crystal; space group; case; functional; remark; result; observed
tetragonal Li2MgPbS4; I-4, No. 82; -; PET-MAD-S 1.6 (machine-learned potential); -; "modulus of rigidity (Hill average) 17.16 GPa; aggregate Young's modulus Y (VRH) 44.53 GPa; elastic modulus C11 47.96 GPa; elastic modulus C12 27.68 GPa; elastic modulus C13 31.91 GPa; elastic modulus C33 52.71 GPa"; -
Hf5Fe; C2/m; +1.5% uniaxial strain along [001]; DFT (r2SCAN); -; D(E) averaged from about 0.2 eV below to about 0.2 eV above E_F 0.961 states/eV per atom; -
gadolinium aluminum garnet (Gd3Al5O12); -; constrained to the Gd3Ga5O12 lattice; DFT (PBEsol); -; "Poisson's ratio (Hill) 0.221; v_L (polycrystal) 6.679 km/s; polycrystalline transverse sound velocity 3.999 km/s; θ_D from the mean sound velocity 579.2 K"; -
tetragonal Co2AgCu3; P4/mmm, No. 123; constrained to the Pt2AgCu3 lattice; r²SCAN+rVV10; -; "D(E) averaged from about 0.2 eV below to about 0.2 eV above E_F 0.468 states/eV per atom; spin polarisation of the electronic states near the Fermi level -37.02 %; largest atomic spin magnetic moment 1.928 μB"; -
C18H12N4; P-1; at 1.5 GPa; rVV10; -; calculated direct band gap 1.281 eV; -
orthorhombic SrCo2O3; Cmmm, No. 65; shear strain of +1.12% between the [001] and [010] directions; HSE03; doubtful; net magnetic moment μ 0.6 Bohr magnetons per atom; -
rhombohedral cadmium metasilicate; R-3c, No. 167; -; BLYP+D3(BJ); -; atomic volume 10 Å³/atom; CdSiO3 (P21/c): volume 12.62 Å³/atom (293 K, diffraction)
hexagonal LuGaO3; P63/mmc, No. 194; -; DFT (PBEsol); -; relative energy vs. the C2/m polymorph -112.3 meV per atom; -